## LiC (space group No. 71), +0.8% isotropic strain within the (001) plane
DFT (PBEsol) results
volume: 11.5 Å³/atom
experiment: unstrained LiC (Immm): volume 11.99 Å³/atom (diffraction)

## beta-Sn (space group I41/amd), +2% biaxial strain in the (001) plane
GFN1-xTB (tight binding) results
volume: 23.0 Å³/atom
experiment: unstrained Sn (I41/amd): volume 27.06 Å³/atom (298 K, diffraction)

## TaMo2 (space group No. 69)
PET-OMAD-S (machine-learned potential) results
volume: 16.0 Å³/atom

## CsAu (space group No. 221), +0.8% isotropic strain within the (110) plane
DFT (PBEsol) results
volume: 36.1 Å³/atom
experiment: unstrained CsAu (Pm-3m): volume 38.71 Å³/atom (diffraction)

## NiAs-type VP (space group P63/mmc)
DFT (PBE) results
volume: 13.4 Å³/atom
experiment: volume 13.62 Å³/atom (diffraction)

## wurtzite CdSe (space group P63mc)
DFT (PBEsol) results
volume: 28.3 Å³/atom
experiment: volume 28.05 Å³/atom (diffraction)

## GaAlO3 (space group No. 160), -1% isotropic strain within the (0001) plane
r2SCAN+D3(BJ) results
volume: 10.1 Å³/atom

## TaW (space group P4/mmm), 3 + 3 superlattice
SevenNet-0 (machine-learned potential) results
volume: 17.2 Å³/atom